First-principles data

| formula | space group | case | theory | volume [Å³/atom] | experiment |
|---|---|---|---|---|---|
| Sn₂AgIn₂ | P3m1 | - | r²SCAN | 26.4 | - |
| Ni₃RuY₄ | P4/mmm | - | HSE | 19.2 | - |
| MgSc2Hf | P4/mmm | - | LDA | 21.7 | - |
| Heusler SnPd₂Hf | Fm-3m | +0.8% isotropic strain within the (001) plane | GGA-PBEsol | 17.3 | - |
| Ti₂S | P6₃/mmc | - | LAK | 16.5 | Ti2S (Pnnm): volume 14.72 Å³/atom (diffraction) |
| Ba₃SiO₅ | I4/mcm | - | rigid-ion Morse (force field) | 17.0 | volume 16.62 Å³/atom (diffraction) |
| VPt2Ga | Fm-3m | - | LDA | 14.3 | - |
| CuNiTi | I4mm | - | WC | 12.5 | - |
| YCuMnGe2 | I-4m2 | - | N12 | 16.3 | - |
| V₂SnSrO₈ | P-3m1 | -1.5% isotropic strain within the (11-20) plane | r²SCAN | 15.1 | - |
| KCsSe | F-43m | - | MACE-MPA-0+D3(BJ) (machine-learned potential) | 44.5 | - |
| NiIr₂Ba | R3m | - | HSE | 22.3 | - |